Formula, Symmetry, lab value, Theory, Result
β-As2Te3, R-3m, "As2Te3 (monoclinic, C2/m): band gap = 1.0 eV (0 K)", HSE06 hybrid DFT, calculated smallest direct gap 0.56 eV
Cu2In2Te3S, C2, -, HSE06 hybrid DFT, calculated smallest direct gap 0.95 eV; calculated electronic band gap E_g with SOC included 0.77 eV
Cr2CaF12, R-3, -, HSE06 hybrid DFT, calculated smallest direct gap 2.76 eV
chalcopyrite AISe, I-42d, "band gap = 1.18 eV, band gap = 1.24 eV (chalcopyrite, direct)", HSE06 hybrid DFT, calculated smallest direct gap 0.93 eV; calculated electronic band gap E_g with SOC included 0.87 eV
InGaS3, P61, band gap = 2.73 eV (imaging spectroscopic ellipsometry), HSE06 hybrid DFT, calculated smallest direct gap 3.21 eV; calculated electronic band gap E_g with SOC included 3.17 eV; crystallographic density D_x 3.84 g cm⁻³; energy relative to competing phases -17 meV per atom
Zn2Si2As3P, C2, -, HSE06 hybrid DFT, calculated smallest direct gap 1.77 eV; calculated electronic band gap E_g with SOC included 1.71 eV
Al2SiTe, Pna21, -, HSE06 hybrid DFT, calculated smallest direct gap 1.62 eV; calculated electronic band gap E_g with SOC included 1.52 eV
TaTiKO5, Pnma, -, HSE06 hybrid DFT, calculated smallest direct gap 4.83 eV
C5N6, P3221, -, HSE06 hybrid DFT, calculated smallest direct gap 3.69 eV
AlCd2AgSe4, I-42m, -, HSE06 hybrid DFT, calculated smallest direct gap 1.86 eV
Ga3CuAs2Te2, P-4m2, -, r2SCANh, calculated smallest direct gap 0.90 eV; calculated electronic band gap E_g with SOC included 0.76 eV; crystallographic density D_x 5.67 g cm⁻³; energy relative to competing phases 18 meV per atom
Ta2SrBaO7, Immm, -, r2SCAN+rVV10, calculated smallest direct gap 3.20 eV